Calculations on K2SrMnCl6 [P21/c] with r²SCAN+U+rVV10 yield a magnetic moment of 0.00 μB/atom.
Calculations on intermetallic CoNiZn₂ [P4/mmm] with DFT-r2SCAN yield a magnetic moment of 0.00 μB/atom.
Calculations on intermetallic BaNi₃ [R3̄m] with DFT-r2SCAN yield a magnetic moment of 0.13 μB/atom.
With DFT-r2SCAN, we obtain for Fe3Ni2 [P4/mmm] a magnetic moment of 1.95 μB/atom. Experimentally, Fe0.6Ni0.4 (alloy, Fm-3m) has a saturation moment per atom of 1.673 μB (5 K, SQUID magnetometry).
Calculations on Mn2TiS4 [Cm] with DFT-r2SCAN yield a magnetic moment of 0.00 μB/atom.
Calculations on Y8RhAg2 [C2/m] with DFT-r2SCAN yield a magnetic moment of 0.09 μB/atom.
With DFT-r2SCAN, we obtain for the scandium telluride Sc₈Te [I4/mmm] a magnetic moment of 0.03 μB/atom.
With DFT-r2SCAN, we obtain for intermetallic Nb₂MnCo₃ [P6₃/mmc] a magnetic moment of 0.00 μB/atom.
Calculations on the potassium copper indium fluoride KCu₂InF₈ [I422] with DFT-r2SCAN yield a magnetic moment of 0.00 μB/atom.
With r²SCAN+rVV10, we obtain for K4BiNp3S8 [R-3m] a magnetic moment of 0.75 μB/atom.
Calculations on Cs2WCl2F4 [C2/m] with r²SCAN+U+rVV10 yield a magnetic moment of 0.00 μB/atom.
With DFT-r2SCAN, we obtain for Cu(O₂)F [Pmn2₁] a magnetic moment of 0.00 μB/atom.
Calculations on RbAgVTe3 [P21/m] with r²SCAN+rVV10 yield a magnetic moment of 0.00 μB/atom.
Calculations on intermetallic FeRh₄IrPt₂ [P2/m] with DFT-r2SCAN yield a magnetic moment of 0.00 μB/atom.
With DFT-r2SCAN, we obtain for U4Ru7As6 [Im-3m] a magnetic moment of 0.00 μB/atom.
Calculations on hexagonal Laves phase NbCr₂ with DFT-r2SCAN yield a magnetic moment of 0.00 μB/atom.